Simulation summary

Task: estimate the revPBE result for Er in P63/mmc.
Answer: isotropic shear modulus 28.7 GPa, isotropic Young's modulus 70.2 GPa, isotropic Poisson's ratio 0.222, elastic constant C11 81.3 GPa, elastic constant C12 25.3 GPa and elastic constant C13 20.3 GPa
Experiment gives it a shear modulus of 29.6 GPa (hcp), a Young's modulus of 69.9 GPa (CRC handbook value), a Poisson's ratio of 0.25 (hcp, 298 K), a C11 of 86.3 GPa (hcp, single crystal, 298 K, adiabatic), a C12 of 30.5 GPa (hcp, single crystal, 298 K) and a C13 of 22.6 GPa (hexagonal, single crystal, 298 K).

Task: estimate the HSEsol result for BiTaO4 in Pnna.
Answer: electronic permittivity 5.06